Simulation summary

Compound; Space group; Functional; Remark; E_f [eV/atom]; observed
tetradymite-type Te₂Bi₂Se; -; rev-vdW-DF2; -; -0.30; formation enthalpy -102 kJ/mol (at 298 K, by electromotive force measurements)
MoSTe; C2/m; HSE06; doubtful: it includes the strain energy of another functional's geometry; -0.37; -
AuNi₃Fe₂; P4/mmm; PBEsol; -; 0.03; -
Nb3Te4; P63/m; HSE06; -; -0.63; -
SiGe₅; Imm2; SevenNet-0 (machine-learned potential); -; -0.01; -
Sn₂Pb₃Se₂Te₃; Imm2; r²SCAN+rVV10; -; -0.46; -
AlPdCaGe; R3m; PET-MAD-S 1.6 (machine-learned potential); -; -0.68; -
BaSr; P-6m2; GAM; -; 0.02; -
Cu₄Pt₂Ba; I4/mmm; HSE06; -; -0.24; -
TiZrCa₂O₆; C2/m; SevenNet-l3i5 (machine-learned potential); -; -3.17; -
CuNiRh; P4mm; r2SCAN; -; 0.08; -
SnAg₂Ca; P4/mmm; r²SCAN+SOC; -; -0.23; -
Cd₃SeTe₂; C2/c; r2SCAN; -; -0.48; -
Ru2Cu; P-6m2; PBEsol; -; 0.20; -
InScLaN₃; P2/m; HSE06; -; -0.88; -
Cd4SeTe3; Amm2; r2SCAN; -; -0.60; -